| crystal | symmetry | case | expt. | functional | volume [Å³ per atom] |
|---|---|---|---|---|---|
| Sr3Ti2ZrO9 | P4/mmm, no. 123 | - | - | rigid-ion Morse (force field) | 12.9 |
| 4H-silicon | P6_3/mmc, no. 194 | - | Si (Fd-3m): volume = 20.02 Å³/atom (diffraction) | PBEsol | 20.0 |
| HfZn | Pm-3m, no. 221 | - | - | PET-OMat-S (machine-learned potential) | 18.0 |
| TlGaSeTe | P3m1 | - | - | PBE+D3(BJ) | 30.2 |
| Na2SbNbO6 | R-3 | - | - | r2SCAN+rVV10 | 11.7 |
| Na3Ag2Cl5 | C2/m, no. 12 | uniaxial [001] strain of -0.75% | - | PBE | 22.5 |
| orthorhombic PtSi | Pnma | at 3 GPa | PtSi (Pnma) at ambient pressure: volume = 14.79 Å³/atom (diffraction) | PET-MAD-S 1.6 (machine-learned potential) | 14.9 |
| InAlN2 | Pna21 | +1% uniaxial strain along [010] | - | PBE | 13.1 |
| NbMoSe3S | P3m1, no. 156 | - | - | GFN1-xTB (tight binding) | 18.2 |
| Cd4SiS6 | Cc | - | volume = 22.78 Å³/atom (diffraction) | PET-OMat-S (machine-learned potential) | 24.3 |
| ZrNbN2 | P-6m2, no. 187 | - | - | MACE-MPA-0 (machine-learned potential) | 11.4 |
| B2 ScRu | - | - | volume = 16.43 Å³/atom (diffraction) | CHGNet 0.3.0 (machine-learned potential) | 16.6 |